compound	space group	case	observed	theory	remark	result
monoclinic CoIr₂ (001) surface	C2/c	thickness t = 8.6 Å	-	DFT (r2SCAN)	doubtful	work function 5.30 eV
rhombohedral Mg₂Ni₃Ga	R-3m	neutral Mg vacancy, simulation box of 24 atoms	-	vdW-DF-cx	-	density of states within about 0.4 eV of the Fermi level 0.608 states/eV per atom
monoclinic SiGeN₂O (100) surface	P2₁	thickness t = 19.1 Å	-	SevenNet-l3i5 (machine-learned potential)	-	surface energy 1.66 J/m2
rhombohedral KYS₂	R-3m	-	volume = 25.54 Å³/atom (293 K, diffraction)	DFT (PBE)	-	volume 26.0 Å³/atom